According to r²SCAN, a neutral hafnium vacancy (VHf) (site 3 of 3) in trigonal Hf3TaNb2N6 in P3m1 (48-atom cell, chemical potentials of the pure elements) (remark: doubtful: it includes the strain energy of another functional's geometry) has an energy of formation of 1.72 eV. According to PBE, the (10-10) surface of BaTaS3 in P63/mmc (17.6 Å film) (remark: doubtful: it includes the strain energy of another functional's geometry) has a surface energy σ of 0.21 J/m^2. At the PET-OMAD-S (machine-learned potential) level, cubic ZrO2 in Fm-3m shows an atomic volume of 10.8 Å³/atom. When ZrO2 (Fm-3m) is measured, the volume is 10.99 Å³/atom (diffraction). At the PBEsol level, a tellurium atom occupying an antimony lattice site (TeSb) in CuPt-ordered In2AsSb (substitution level 1/7) shows a substitution energy E_sub of -0.12 eV. At the PBE level, orthorhombic Hf2SiGeO8 in Immm shows a theoretical density of 7.508 g/cm3, an average distance from each atom to its closest neighbor of 1.886 angstrom, a lattice parameter along the a axis of 6.052 angstrom, a unit cell dimension b of 6.472 angstrom, a length of lattice vector c of 6.615 angstrom and an avg. distance from Si to its 6 NNs of 1.851 angstrom. At the SevenNet-0 (machine-learned potential) level, rhombohedral Ti3AlO6 in R3 shows an atomic volume of 10.2 Å³/atom. At the PBEsol level, a (110)-oriented tetragonal HfZrNbN3 surface in I4mm (slab thickness = 8.9 Å) shows an average distance from each atom to its closest neighbor of 2.172 angstrom, a vertical distance between the film's topmost and bottommost nuclei of 7.131 angstrom and a closest atom–atom distance of 2.116 angstrom. According to r²SCAN, chalcopyrite-type CuPN2 has an atomic volume of 9.5 Å³/atom.